Computed values

Lu$_{2}$O$_{5}$Zr, (001) surface slab, ~11 Å thick, indexed on the ordered crystal's axes, outermost Lu replaced by La by GGA-PBEsol => E$_{vac}$ − E$_{CBM}$ 0.8 eV
As$_{5}$BGa$_{2}$In$_{2}$ (No. 8), neutral interstitial In ($\mathrm{In_{i}}$), 50 atoms per supercell, pure elements as reference by GGA-PBEsol => ΔE$_{f}$ 1.5 eV
Cu$_{2}$RbS$_{4}$V (No. 40), P substituting for S ($\mathrm{P_{S}}$) (next to 2 Cu and 1 V), 1 out of 16 by r2SCAN+D3(BJ) (remark: doubtful: the result may have an error that comes from the set-up or the analysis) => maximum spin magnetic moment on a single atom 0.222 μB
Ca2B2SiO7 (P-421m) by r2SCAN+D4 => cell volume per atom 10 A^3/atom [expt.: volume 10.19 Å³/atom (diffraction)]
P$_{3}$Pd$_{7}$ScSr$_{2}$ (No. 119) by r2SCAN+SOC => DOS within ~0.4 eV of E$_{F}$ 0.391 states/eV per atom
Au$_{2}$PdZn$_{6}$ (No. 12), (100) face, 12.5 Å thick film by HSE06 (remark: doubtful: it includes the strain energy of another functional's geometry) => specific surface energy 1.2 J m⁻²
magnesium aluminate (MgAl$_{2}$O$_{4}$) (No. 63), Sn substituting for Mg (SnMg), 1 out of 6 by LDA (remark: doubtful: it includes the strain energy of another functional's geometry) => substitution energy 6.3 eV
Bi$_{4}$Sc$_{5}$Se (No. 139), (100) face, 8.3 Å thick film by HISS => theoretical band-gap energy 0.0 eV
Ge2SnF8 (C2/m), sheet, 2 layers by r2SCAN+rVV10+SOC => E$_{vac}$ − E$_{CBM}$ 3.4 eV
Ca$_{2}$CuNiSn$_{4}$ (No. 38), (010) face, 10.9 Å thick film by HSE06 => work function 3.8 eV
GaNiPtSc (No. 186) by SOGGA => DOS within ~0.2 eV of E$_{F}$ 0.666 states/eV per atom
Ir$_{6}$Ti$_{5}$Zn (No. 71), (001) face, 12.3 Å thick film by HSE12s (remark: doubtful: it includes the strain energy of another functional's geometry) => specific surface energy 2.8 J m⁻²
AgInO$_{5}$Se (No. 15), neutral vacancy on the Se sublattice (VSe), 32 atoms per supercell, pure elements as reference by r²SCAN (remark: doubtful: two programs disagree under PBEsol) => ΔE$_{f}$ 7.3 eV
Nb4Mn5Al (P4/mmm), (110) surface, 8.6 Å film by GGA-PBEsol => magnetic moment per atom 0.4 μ_B/atom
Al$_{3}$Cu$_{12}$Ge (No. 229) by GGA-PBEsol => theoretical band-gap energy 0.0 eV
Al$_{4}$MnPt$_{3}$Y$_{2}$ (No. 21), Cd substituting for Al (CdAl) (site 2 of 3), 1 out of 12 by r2SCAN+rVV10 (remark: doubtful: it includes the strain energy of another functional's geometry) => substitution energy 1.5 eV